Calculated properties

According to DFT (r2SCAN), gamma TiAl (-1% uniaxial strain along [001]) has a cell volume per atom of 16.0 Å³/atom.
At the MACE-MPA-0 (machine-learned potential) level, W2Si3C5 (Imm2, no. 44) (+3% uniaxial strain along [010]) shows a cell volume per atom of 11.7 Å³/atom.
According to DFT (PBEsol), Mg3CdN2O (P4/mmm, no. 123) has a cell volume per atom of 11.8 Å³/atom.
According to PET-OMat-S+D3(BJ) (machine-learned potential), ordered Hf0.8Zr0.2S1.2Se0.8 (P3m1, no. 156) (at 0.5 GPa) has a cell volume per atom of 22.4 Å³/atom.
According to DFT (r2SCAN), H4Hg2N2BrCl (Pmm2, no. 25) (-1.2% biaxial strain in the (001) plane) has a cell volume per atom of 16.0 Å³/atom.
At the DFT (PBEsol) level, ordered MnSe0.5Te0.5 (Pmmn, no. 59) (remark: not the ground state) shows a cell volume per atom of 19.7 Å³/atom.
According to EAM (force field), CoNiFeCu (Pmm2, no. 25) (-1.5% biaxial strain in the (001) plane) has a cell volume per atom of 11.2 Å³/atom.
According to DFT (r2SCAN), Lu6MnAs2 (P-62m, no. 189) has a cell volume per atom of 23.4 Å³/atom.
At the PET-MAD-S 1.6+D3(BJ) (machine-learned potential) level, BeZn3S2Se2 (R3m) shows a cell volume per atom of 19.4 Å³/atom.
According to PET-OMAD-S+D3(BJ) (machine-learned potential), C5FeO5 (C2/c, no. 15) (at 1.5 GPa) has a cell volume per atom of 13.6 Å³/atom. Experimentally, C5FeO5 (C2/c) at ambient pressure has a volume of 16.01 Å³/atom (diffraction).
According to DFT (r2SCAN), AgAlGeO4 (I-4) (I-4 order with 33% unlike pairs) has a cell volume per atom of 14.3 Å³/atom.
According to GAM, Cd2HgS3 (Imm2, no. 44) has a cell volume per atom of 27.4 Å³/atom.
At the DFT (r2SCAN) level, Ba4TiRuO8 (Cmmm) (-0.5% uniaxial strain along [010]) shows a cell volume per atom of 15.4 Å³/atom.
At the PET-OMAD-S (machine-learned potential) level, trigonal Li2ZrF6 shows a cell volume per atom of 11.0 Å³/atom. When it is measured, the volume is 11.09 Å³/atom (diffraction).
At the SG4 level, LiHg2TlS4 (I-42m, no. 121) shows a cell volume per atom of 24.4 Å³/atom.
At the PET-OMat-S (machine-learned potential) level, SrMg3PbN4 (Cm, no. 8) (-3% uniaxial strain along [001]) shows a cell volume per atom of 15.1 Å³/atom.
According to TM, LaZnGa2Al4 (P4/mmm, no. 123) has a cell volume per atom of 18.8 Å³/atom.
According to rVV10, SiCl4 (I-43m) has a cell volume per atom of 31.7 Å³/atom.
According to PET-OMat-S (machine-learned potential), NbMn3Te4 (P-43m, no. 215) has a cell volume per atom of 29.3 Å³/atom.
According to DFT (r2SCAN), Ni4AuAgIn6 (P2/m, no. 10) has a cell volume per atom of 18.9 Å³/atom.
At the HISS level, Ti2Fe2Ir2SnAl (P-4m2, no. 115) (-2% uniaxial strain along [110]) (remark: doubtful: the cells may be in different spin or electronic states, so their differences needn't come from the stated change) shows a cell volume per atom of 13.9 Å³/atom.
At the DFT (r2SCAN) level, Cr4NiGaC2 (P-6m2, no. 187) shows a cell volume per atom of 10.6 Å³/atom.
At the hybrid DFT (HSE06) level, Li5AsO5 (C2/m, no. 12) shows a cell volume per atom of 8.6 Å³/atom.
At the DFT (PBEsol) level, Al7P2AsSb4 (R3m, no. 160) shows a cell volume per atom of 25.7 Å³/atom.